Computed values

Crystal; Space group; System; observed; Functional; Atomic volume [Å³/atom]
Pd₃In; Pm-3m, No. 221; -; -; DFT-HSE06; 16.1
PtPd2Sn; P4/mmm; -; -; DFT-PBEsol; 15.8
Cd₃Hg₂Te₅; Imm2, No. 44; -; -; DFT (LDA); 33.4
TiTa5Al2; P-4m2; -; -; SevenNet-l3i5 (machine-learned potential); 17.4
Zn₃Hg₅Se₄Te₄; Cm, No. 8; P1 atomic arrangement with 58% mixed pairs; -; Stillinger-Weber (force field); 28.7
BaCr₂O₅; Pmmn, No. 59; -; -; CHGNet 0.3.0 (machine-learned potential); 15.3
Zr₃HfCN₃; P4/mmm, No. 123; -; -; DFT-r2SCAN; 12.2
Sr₂Bi₂O₂Se₃; C2/m, No. 12; under an applied pressure of 4 GPa; Sr2Bi2O2Se3 (P21/c) at ambient pressure: volume = 24.33 Å³/atom (295 K, diffraction); DFT-HSE06; 22.9
MnP-type PdSi; -; uniaxial strain ε = +2.25% along [010]; unstrained PdSi (Pnma): volume = 14.65 Å³/atom (diffraction); DFT-r2SCAN; 14.9
C₁₂H₈O₂S; C2/c, No. 15; under an applied pressure of 1.5 GPa; C12H8O2S (C2/c) at ambient pressure: volume = 10.61 Å³/atom (173 K, diffraction); PET-OMat-S+D3(BJ) (machine-learned potential); 9.3
CsBiS₂; R3m, No. 160; -; -; DFT-r2SCAN; 30.8
Rh₃Ni₃Ru₂Al₈; P4/mmm, No. 123; biaxially strained by -0.5% in the (001) plane; -; SevenNet-0 (machine-learned potential); 13.1